Calculated properties

cristobalite-type boron phosphate (space group I-4, #82), r2SCAN-optimized structure | r2SCAN with independent particles and HSE06's gap, where absorption reaches 1 per μm (remark: by direct transitions alone, 0.97 eV above the indirect gap) | calculated optical gap 10.48 eV
AsSeI (space group P21/c), on the r2SCAN+rVV10 structure | G0W0 and the Wannier-Mott model, for the lowest exciton, which may be dark or indirect (remark: with the binding by the Wannier–Mott model) | calculated optical gap 2.12 eV
CaF2 (space group Fm-3m), on the r2SCAN structure | r2SCAN with independent particles and G0W0's gap, where absorption reaches 1 per μm (remark: by direct transitions alone, 0.29 eV above the indirect gap) | calculated optical gap 11.84 eV; vs measured: band gap 12.6 eV
Bi7O5F11 (space group C2, #5), r2SCAN-optimized structure | r2SCAN with independent particles and HSE06's gap, where absorption reaches 1 per μm | calculated optical gap 5.42 eV; vs measured: band gap 4.05 eV (UV-vis diffuse reflectance)
SnGeS3 (space group P21/c, #14), structure relaxed with r2SCAN+rVV10 | r2SCAN+rVV10 with independent particles and HSE06's gap, where absorption reaches 1 per μm (remark: by direct transitions alone, 0.28 eV above the indirect gap) | calculated optical gap 2.45 eV; vs measured: band gap 2.23 eV
InPS4 (space group I-4, #82), r2SCAN-optimized structure | r2SCAN with independent particles and HSE06's gap, where absorption reaches 1 per μm (remark: by direct transitions alone, 0.15 eV above the indirect gap) | calculated optical gap 3.65 eV; vs measured: band gap 3.44 eV
D-type erbium sesquisulfide, r2SCAN-optimized structure | G0W0 and the Wannier-Mott model, for the lowest exciton, which may be dark or indirect (remark: with the binding by the Wannier–Mott model; 4f levels left out) | calculated optical gap 2.79 eV; vs measured: band gap 2.58 eV (monoclinic, single crystal)
defect chalcopyrite HgIn2Te4 (space group I-4, #82), structure relaxed with r2SCAN+rVV10 | G0W0 and the Wannier-Mott model, for the lowest exciton, which may be dark or indirect (remark: with the binding by the Wannier–Mott model) | calculated optical gap 1.44 eV; vs measured: band gap 0.86 eV (defect chalcopyrite (uncertain), 298 K)